Computed values

Within revPBE+D3(BJ), PbCdSSe in R3m, #160 (at 4 GPa) is found to have a calculated lowest direct band-gap energy E_dir of 1.029 eV.

Within WC, KLaSiS4 in P2_1/m, #11 is found to have a calculated lowest direct band-gap energy E_dir of 2.637 eV.

Ga5AlN6 in R3, #146 was studied in GGA-PBEsol, where its calculated lowest direct band-gap energy E_dir equals 2.264 eV.

Within LDA, CdI2-type MgI2 is found to have a calculated lowest direct band-gap energy E_dir of 3.488 eV.

β-quartz SiO2 was studied in GGA-PBE, where its calculated lowest direct band-gap energy E_dir equals 5.729 eV. Measurements on SiO2 (P42/mnm) find an optical gap of 8.75 eV (single crystal, 290 K, optical absorption threshold).

Within HSE06@PBE, ZnSnO3 in R32, #155 (-3.6% biaxial strain in the (0001) plane) is found to have a calculated lowest direct band-gap energy E_dir of 2.929 eV. Experimentally, unstrained ZnSnO3 (R-3) has an optical gap of 3.7 eV (at an unstated temperature, by optical absorption).

Within HSE, a 2D slab of Bi3SbSe3Te3 is found to have a calculated lowest direct band-gap energy E_dir of 1.248 eV.

ScB3N4 in Imm2, #44 (at 3 GPa) was studied in GFN1-xTB (tight binding) (remark: doubtful: it relaxed to a cell whose proportions differ from the given one's by over 8%), where its calculated lowest direct band-gap energy E_dir equals 0.867 eV.

MoSSe in P-6m2, #187 was studied in HSEsol, where its calculated lowest direct band-gap energy E_dir equals 1.429 eV.

TiSO5 in Pnma, #62 (+3% shear strain between [100] and [001]) was studied in HSE, where its calculated lowest direct band-gap energy E_dir equals 3.614 eV.

ScGaN2 in R-3m, #166 was studied in GW (G0W0@PBE), where its calculated lowest direct band-gap energy E_dir equals 3.721 eV.

Within HSE06@PBE, MgGeN2 in P3m1, #156 (at 12 GPa) is found to have a calculated lowest direct band-gap energy E_dir of 1.939 eV. Experiment gives MgGeN2 (Pna21) a band gap of 4.28 eV (film, optical transmittance).